First-principles data

r²SCAN+rVV10 gives P2Rb2S6 [Immm] a magnetization M of 0.00 μB/atom. HSEsol gives Ag3Al3Mg8S14 [P2_1] a computed minimum vertical gap between the valence and conduction bands of 3.77 eV, a D_calc of 2.84 g cm⁻³ and an E_compound − E_competing phases of 38 meV per atom. DFT (r2SCAN) predicts that Ba3Si4B4O17 [P-1] has a volume per atom of 12.3 Å3/atom. r²SCAN+rVV10 gives Cl2K4MnTe2 [P4_2/mmc] a maximum local magnetic moment of 4.26 μB, a J_s of 0.00 T and a min(E_non-FM) − E_FM of -151 meV per magnetic atom. r²SCAN+U gives CoO2Sr [Pnma] a computed minimum vertical gap between the valence and conduction bands of 2.82 eV. DFT (r2SCAN) predicts that Au2CuHf3In3 [P-4m2] has a volume per atom of 21.3 Å3/atom. DFT (r2SCAN) predicts that Sr2CrOsO5 [I4mm] has a magnetization M of 0.00 μB/atom. r²SCAN+U predicts that FeO [P42/m] has a computed minimum vertical gap between the valence and conduction bands of 1.80 eV. r²SCAN+rVV10 gives Au2RbSe2 [C2/m] a volume per atom of 27.6 Å3/atom. r²SCAN+rVV10 gives CsMn4Sb3 [P4/mmm] a maximum local magnetic moment of 4.17 μB, a J_s of 0.00 T and a min(E_non-FM) − E_FM of -292 meV per magnetic atom. DFT (r2SCAN) predicts that BiOsSe [P2_1/c] has a K_0 of 131 GPa. hybrid DFT (HSE06) gives Zn3As2 [P42/nmc] a magnetization M of 0.00 μB/atom. hybrid DFT (HSE06) gives BaN2Zr [R-3m] a computed bandgap of 0.43 eV. In experiments on BaN2Zr (P4/nmm), the band gap is 1.97 eV (polycrystal, optical absorption edge). DFT (PBE) gives Ni4ScZn3 [P4/mmm] a D_calc of 7.63 g cm⁻³, an E_compound − E_competing phases of 29 meV per atom, a cohesive energy of 3.63 eV/atom and a density of states at the Fermi level of 0.57 per eV per atom. r²SCAN+rVV10 predicts that rubidium calcium chloride [P4/mmm] has a computed minimum vertical gap between the valence and conduction bands of 4.26 eV. r²SCAN+U predicts that Al8Mn3O18 [P2/c] (remark: the magnetic order is undecided) has a maximum local magnetic moment of 2.60 μB, a J_s of 0.14 T and a min(E_non-FM) − E_FM of -8 meV per magnetic atom.